Simulation summary

We ran PBEsol on magnesium metatitanate in #221 (remark: without LO-TO splitting) and found that its maximum zone-center phonon frequency (no LO-TO splitting) is 643 cm-1. Experimentally, MgTiO3 (R-3) has a highest zone-centre phonon of 714 cm⁻¹ (powder, 293 K, Raman spectroscopy). We ran PBEsol on LaYAl2O6 in #44 (-3% axial strain in the [001] direction) and found that its distance from aluminum to the furthest atom in its first coordination sphere is 1.939 Å and its average strain perpendicular to the loading direction is 0.841 %. When rock-salt magnesium selenide (+1.5% axial strain in the [110] direction) is calculated with PBEsol, the atomic volume is 20 Å³/atom. When GeSi9C4 in #8 is calculated with PET-MAD-S 1.6 (machine-learned potential), the K_0 is 133 GPa. We ran PBEsol on TiTaRu2 in P4/mmm and found that its K_0 is 252 GPa. We ran PBE on TaSiC2 in #156 (remark: doubtful: it includes the strain energy of another functional's geometry) and found that its heat of formation is 0.0 eV atom⁻¹. When Sn2SSe in #26 is calculated with LDA (remark: doubtful: the k-points may have missed a band edge, or a crossing of bands), the calculated energy gap is 0.5 eV. We ran MACE-MPA-0 (machine-learned potential) on Ti2Nb2MoC5 in R-3m and found that its K_0 is 302 GPa.